Crystal, Space group, System, Method, Result, measured
ordered Mg0.2Cd0.8Te, #44, -, PBE0, calculated band gap Eg 2.4 eV, -
HfAgCu, #107, -, SevenNet-l3i5 (machine-learned potential), second-order elastic constant C44 56.31 GPa; Poisson's ratio νH in the Hill approximation 0.390, -
Mo2C, #164, in the unit cell of Ta2C, PBEsol, phonon-limited basal-plane resistivity at room temperature 19.68 μΩ-cm; ρph(300 K) along c 13.87 μΩ-cm; dimensionless electron–phonon coupling λel-ph 0.537; electron mean free path at room temperature 4.772 nm, "unstrained Mo2C (Pbcn): electron–phonon coupling constant = 0.51 (polycrystal, by McMillan's formula, inverted McMillan formula); unstrained Mo2C (hexagonal, P63/mmc): resistivity = 71 μΩ cm, resistivity = 41 μΩ cm (single crystal, along c, approximate, annealed at 2200 C for 4 h)"
IrAlS, #31, -, r2SCAN, mean atomic volume 16 Å^3/atom, -
Nb2TiNi, #99, -, MACE-MPA-0 (machine-learned potential), E_f -0.1 eV per atom, -
A15 Nb3Si, #223, +3% (001) biaxial strain, HSE06, calculated band gap Eg 0.0 eV, "unstrained Nb3Si (Pm-3n): band gap = 0 eV (a metal, no gap)"
L12 CrNi3, -, uniaxial strain ∥ [001]: +1%, MS-PBEl, "D(E) averaged from about 0.2 eV below to about 0.2 eV above EF 0.963 states/eV per atom; mean Fermi velocity ⟨vF⟩ 2.099 10⁵ m/s; near-EF spin polarization 74.81 %; largest local magnetic moment (spin contribution) 2.604 μB; elastic strain energy 0.479 meV atom⁻¹; σ (uniaxial, tension positive) 2.152 GPa", -
As2S5, Fdd2, -, PBEsol, mean atomic volume 27 Å^3/atom, -